formula, space group, lab value, theory, volume [Å³ per atom]
NiMn2F6, R3, -, r2SCAN+U, 13.5
Ni2ZnGe, Fm-3m, -, DFT-r2SCAN, 11.8
LiInP, "P-3m1, trigonal", -, DFT-HSE06, 20.9
ZnGa4As4S, Imm2, -, DFT-r2SCAN, 22.1
Ru2Ir2BeSi2, Pnma, -, DFT-PBEsol, 12.2
Rb2ZnGaAs2Br, "I-4m2, tetragonal", -, DFT-r2SCAN, 27.8
ordered Cd0.5Zn0.5Sb, "P21/c, monoclinic", -, r2SCAN+rVV10, 26.4
MgSiSe3, "Cm, monoclinic", -, DFT-r2SCAN, 25.6
HfSnGeS4, "Pnma, orthorhombic", -, r2SCAN+rVV10, 23.2
TlCuO, "C2/c, monoclinic", -, r2SCANh, 19.5
K6AlO3, "P-1, triclinic", -, DFT-r2SCAN, 39.5
CdIn2S4, P-42m, CdIn2S4 (Fd-3m): volume 22.48 Å³/atom (diffraction), DFT-r2SCAN, 26.1
ZnP8Te, "P21/m, monoclinic", -, r2SCAN+rVV10, 22.1
ZnGaSnAs3, C2221, -, r2SCAN+rVV10, 24.1
ordered Zn6Ga0.5Al1.5Sb4Te5, "P21, monoclinic", -, r2SCAN+rVV10, 28.7
NaPd3Hg5, P6/mmm, -, DFT-r2SCAN, 22.3
WRe2Al, "Fm-3m, cubic", -, DFT-r2SCAN, 14.7
CuHgZnGaSeS3, P1, -, DFT-r2SCAN, 21.2
ordered Ta2.5Nb0.5Re2, "P4/mmm, tetragonal", -, DFT-r2SCAN, 16.5
Li4PdH4, I4/m, -, DFT-r2SCAN, 8.9
beta-dimolybdenum nitride, -, volume 11.76 Å³/atom (diffraction), DFT-r2SCAN, 12.0
RbK2Au3P2, "R-3m, rhombohedral", -, r2SCAN+rVV10, 26.4
Pb4HfSn3O12, R3, -, r2SCAN+rVV10, 16.4
CuGaAl, "F-43m, cubic", -, DFT-r2SCAN, 15.6
LaGaO, "P4/nmm, tetragonal", -, DFT-r2SCAN, 22.5
LaScPd2Bi2, "R3m, rhombohedral", -, DFT-r2SCAN, 25.2
Ag4Au3Cd4, "Immm, orthorhombic", -, DFT-r2SCAN, 18.3
ordered Ga1.2Al0.8O3, "C2/m, monoclinic", -, DFT-r2SCAN, 10.1
TlPbZrTaO6, "R3m, rhombohedral", -, DFT-HSE06, 13.9
Mg3Ge3Se4S2, "P-3m1, trigonal", -, HSE06+D3, 19.5
Ca2CdSb2, Cmc21, "Ca2CdSb2 (Pnma): volume 29.25 Å³/atom (120 K, diffraction)", r2SCAN+rVV10, 29.3
CsHf3Sb5, P6/mmm, -, DFT-r2SCAN, 32.1